Simulation summary

compound, space group, method, E_f [eV/atom], measured
In4AsP3, I-42m, HSE06, -0.34, -
Ga2PtLi, Fm-3m, r2SCAN, -0.65, -
CaMnO3, Pnma, r2SCANh, -2.56, formation enthalpy -1238 kJ/mol (powder)
TiZr3O8, I-42m, HSE06, -3.47, -
LuNiO3 (lutetium nickelate), Pnma, r2SCAN, -2.50, -
In3Ir2Hf3, P-62m, r2SCAN, -0.69, -
Mg5Zn6, P3m1, r2SCAN, -0.10, -
Th2Cu, I4/mcm, r2SCAN+rVV10, -0.07, -
Sc3GaN4, Pm-3m, r2SCAN+rVV10, -1.69, -
La10Sn3Bi3, P-62m, r2SCAN+rVV10, -0.93, -
Ta2TeSe2, P2_1/m, r2SCAN+rVV10, -0.73, -
In2Zn5S8, I-4m2, LDA, -0.73, -